In experiments on DyMnO3 (Pnma), the bulk modulus is 192 GPa (orthorhombic distorted perovskite, powder, 298 K, Birch-Murnaghan fit, synchrotron high-pressure XRD).
Task: estimate the r2SCAN+U result for orthorhombic DyMnO3 (remark: 4f levels left out; 4f moments left out).
Answer: dE_g/dP -26.3 meV/GPa, computed volume deformation potential of the band gap aV 4.61 eV, computed aV (lowest direct gap) 4.60 eV, normalized volume derivative of the magnetic moment, (V/M)(dM/dV) 0.16 and bulk modulus 175 GPa

Q: What does r2SCAN+U give for orthorhombic FeGeF4 (space group Pmn21, #31)?
A: The dE_g/dP is -0.6 meV/GPa, the computed volume deformation potential of the band gap aV is 0.01 eV, the computed aV (lowest direct gap) is -0.40 eV, the normalized volume derivative of the magnetic moment, (V/M)(dM/dV) is 0.00 and the bulk modulus is 25.0 GPa.

Q: What does r2SCAN meta-GGA give for cubic PtGeSe (space group P213, #198)?
A: The dE_g/dP is 26.9 meV/GPa, the computed volume deformation potential of the band gap aV is -3.65 eV, the computed aV (lowest direct gap) is -1.98 eV and the bulk modulus is 135 GPa.

Task: estimate the r2SCAN meta-GGA result for trigonal CaSiTeO6 (space group P312, #149).
Answer: dE_g/dP 40.2 meV/GPa, computed volume deformation potential of the band gap aV -4.69 eV, computed aV (lowest direct gap) -5.52 eV and bulk modulus 117 GPa

Q: What does r2SCAN meta-GGA give for monoclinic BaAg(CO3)2 (space group C2/c, #15)?
A: The dE_g/dP is 0.9 meV/GPa, the computed volume deformation potential of the band gap aV is -0.05 eV, the computed aV (lowest direct gap) is -0.25 eV, the normalized volume derivative of the magnetic moment, (V/M)(dM/dV) is -0.05 and the bulk modulus is 51.4 GPa.

Q: What does r2SCAN meta-GGA give for α-AgVO3 (space group C2/c, #15)?
A: The dE_g/dP is -39.6 meV/GPa, the computed volume deformation potential of the band gap aV is 1.41 eV, the computed aV (lowest direct gap) is 2.27 eV and the bulk modulus is 35.6 GPa.

Task: estimate the r2SCAN meta-GGA result for hexagonal Ba5Re3O15F (space group P63cm, #185).
Answer: dE_g/dP 12.4 meV/GPa, computed volume deformation potential of the band gap aV -0.76 eV, computed aV (lowest direct gap) -0.76 eV and bulk modulus 61.1 GPa

When CuInTe2 (I-42d) is measured, the bulk modulus is 45.4 GPa.
Q: What does r2SCAN+rVV10 give for CuAu-ordered CuInTe2 (space group P-4m2, #115)?
A: The dE_g/dP is 63.5 meV/GPa, the computed volume deformation potential of the band gap aV is -3.33 eV, the computed aV (lowest direct gap) is -3.33 eV and the bulk modulus is 52.4 GPa.

Q: What does r2SCAN meta-GGA give for monoclinic NaBaScSi2O7 (space group P21/m, #11)?
A: The dE_g/dP is 51.8 meV/GPa, the computed volume deformation potential of the band gap aV is -4.91 eV, the computed aV (lowest direct gap) is -4.91 eV and the bulk modulus is 94.8 GPa.

Task: estimate the r2SCAN meta-GGA result for tetragonal La2Be2GeO7 (space group P-421m, #113).
Answer: dE_g/dP 17.7 meV/GPa, computed volume deformation potential of the band gap aV -2.69 eV, computed aV (lowest direct gap) -2.69 eV and bulk modulus 151 GPa

Task: estimate the r2SCAN+rVV10 result for orthorhombic In3PS3 (space group Pmn21, #31).
Answer: dE_g/dP 19.5 meV/GPa, computed volume deformation potential of the band gap aV -0.63 eV, computed aV (lowest direct gap) -0.63 eV and bulk modulus 32.1 GPa

Task: estimate the r2SCAN+rVV10 result for trigonal Ba3Te2S (space group P-3m1, #164).
Answer: dE_g/dP -56.7 meV/GPa, computed volume deformation potential of the band gap aV 2.05 eV, computed aV (lowest direct gap) 2.09 eV and bulk modulus 36.2 GPa

Task: estimate the r2SCAN meta-GGA result for cubic NbIrZn2 (space group F-43m, #216).
Answer: dE_g/dP 6.5 meV/GPa, computed volume deformation potential of the band gap aV -1.28 eV, computed aV (lowest direct gap) -2.23 eV and bulk modulus 197 GPa

Q: What does r2SCAN+U give for monoclinic InVF4 (space group C2/c, #15)?
A: The dE_g/dP is -153 meV/GPa, the computed volume deformation potential of the band gap aV is 5.25 eV, the computed aV (lowest direct gap) is 5.15 eV, the normalized volume derivative of the magnetic moment, (V/M)(dM/dV) is 0.01 and the bulk modulus is 34.2 GPa.

Task: estimate the r2SCAN+rVV10 result for orthorhombic C5H7O2Tl (space group Iba2, #45).
Answer: dE_g/dP -145 meV/GPa, computed volume deformation potential of the band gap aV 2.09 eV, computed aV (lowest direct gap) 1.40 eV and bulk modulus 14.4 GPa

Task: estimate the r2SCAN+rVV10 result for monoclinic C20H22O4 (space group C2, #5).
Answer: dE_g/dP -66.3 meV/GPa, computed volume deformation potential of the band gap aV 0.77 eV, computed aV (lowest direct gap) 0.66 eV and bulk modulus 11.6 GPa

Q: What does r2SCAN meta-GGA give for orthorhombic CaZn3O4 (space group Amm2, #38)?
A: The dE_g/dP is 10.4 meV/GPa, the computed volume deformation potential of the band gap aV is -1.21 eV, the computed aV (lowest direct gap) is -1.71 eV and the bulk modulus is 116 GPa.

Task: estimate the r2SCAN+U+rVV10 result for orthorhombic MoF5 (space group Pbcm, #57).
Answer: dE_g/dP -19.0 meV/GPa, computed volume deformation potential of the band gap aV 0.28 eV, computed aV (lowest direct gap) 0.27 eV, normalized volume derivative of the magnetic moment, (V/M)(dM/dV) 0.03 and bulk modulus 14.7 GPa

Task: estimate the r2SCAN+U result for CoSn(PO4)2 (space group P21/m).
Answer: dE_g/dP 17.9 meV/GPa, computed volume deformation potential of the band gap aV -0.90 eV, computed aV (lowest direct gap) -1.00 eV, normalized volume derivative of the magnetic moment, (V/M)(dM/dV) 0.00 and bulk modulus 50.3 GPa

Q: What does r2SCAN+rVV10 give for monoclinic Tl2ScSbTe4 (space group P2/m, #10)?
A: The dE_g/dP is -99.7 meV/GPa, the computed volume deformation potential of the band gap aV is 3.77 eV, the computed aV (lowest direct gap) is 3.79 eV and the bulk modulus is 37.8 GPa.

Q: What does r2SCAN meta-GGA give for monoclinic Sr3Pt2O6 (space group C2/c, #15)?
A: The dE_g/dP is 18.2 meV/GPa, the computed volume deformation potential of the band gap aV is -1.97 eV, the computed aV (lowest direct gap) is -1.80 eV and the bulk modulus is 108 GPa.

Q: What does r2SCAN+rVV10 give for BaLaInSe4 (space group P21/m)?
A: The dE_g/dP is -92.5 meV/GPa, the computed volume deformation potential of the band gap aV is 3.18 eV and the bulk modulus is 34.3 GPa.

Q: What does r2SCAN+rVV10 give for tetragonal Cs2Cu2TiS4 (space group P42/mcm, #132)?
A: The dE_g/dP is -6.8 meV/GPa, the computed volume deformation potential of the band gap aV is 0.27 eV, the computed aV (lowest direct gap) is 1.23 eV and the bulk modulus is 39.4 GPa.

Q: What does r2SCAN meta-GGA give for La2Ag2O2TeS (space group P4mm)?
A: The dE_g/dP is 40.8 meV/GPa, the computed volume deformation potential of the band gap aV is -2.91 eV, the computed aV (lowest direct gap) is -2.91 eV and the bulk modulus is 71.4 GPa.

Measurements on BiCuOSe (P4/nmm) find a bulk modulus of 83 GPa (powder, synchrotron XRD in diamond anvil cell).
Q: What does r2SCAN meta-GGA give for tetragonal BiCuOSe (space group P4/nmm, #129)?
A: The dE_g/dP is 38.7 meV/GPa, the computed volume deformation potential of the band gap aV is -3.27 eV, the computed aV (lowest direct gap) is -5.33 eV and the bulk modulus is 84.6 GPa.

Task: estimate the r2SCAN meta-GGA result for monoclinic Sr2PdSnO6 (space group P21/c, #14).
Answer: dE_g/dP 20.2 meV/GPa, computed volume deformation potential of the band gap aV -3.22 eV, computed aV (lowest direct gap) -3.15 eV and bulk modulus 159 GPa

Q: What does r2SCAN+rVV10 give for monoclinic C12H8Cl2N4Ni (space group P21/c, #14)?
A: The dE_g/dP is 49.8 meV/GPa, the computed volume deformation potential of the band gap aV is -0.53 eV, the computed aV (lowest direct gap) is -0.64 eV, the normalized volume derivative of the magnetic moment, (V/M)(dM/dV) is 0.03 and the bulk modulus is 10.7 GPa.

Q: What does r2SCAN+U give for Na2TiCl4 (space group Pbam)?
A: The dE_g/dP is -38.3 meV/GPa, the computed volume deformation potential of the band gap aV is 1.09 eV, the computed aV (lowest direct gap) is 1.13 eV, the normalized volume derivative of the magnetic moment, (V/M)(dM/dV) is 0.05 and the bulk modulus is 28.5 GPa.

Task: estimate the r2SCAN+U result for tetragonal LiFe(HPO3)2 (space group I-42d, #122).
Answer: dE_g/dP 12.8 meV/GPa, computed volume deformation potential of the band gap aV -0.64 eV, computed aV (lowest direct gap) -0.65 eV, normalized volume derivative of the magnetic moment, (V/M)(dM/dV) 0.00 and bulk modulus 49.7 GPa

Task: estimate the r2SCAN meta-GGA result for tetragonal LiErO2 (remark: 4f levels left out).
Answer: dE_g/dP 112 meV/GPa, computed volume deformation potential of the band gap aV -10.4 eV, computed aV (lowest direct gap) -9.52 eV and bulk modulus 92.6 GPa

Task: estimate the r2SCAN+U+rVV10 result for monoclinic K4Ti4OI12 (space group Cm, #8).
Answer: dE_g/dP -3.6 meV/GPa, computed volume deformation potential of the band gap aV 0.06 eV, computed aV (lowest direct gap) -0.05 eV, normalized volume derivative of the magnetic moment, (V/M)(dM/dV) 0.10 and bulk modulus 16.7 GPa

Q: What does r2SCAN+rVV10 give for C16H22Ce2O14P4 (space group P-1)?
A: The dE_g/dP is -3.9 meV/GPa, the computed volume deformation potential of the band gap aV is 0.12 eV, the computed aV (lowest direct gap) is 0.11 eV and the bulk modulus is 30.6 GPa.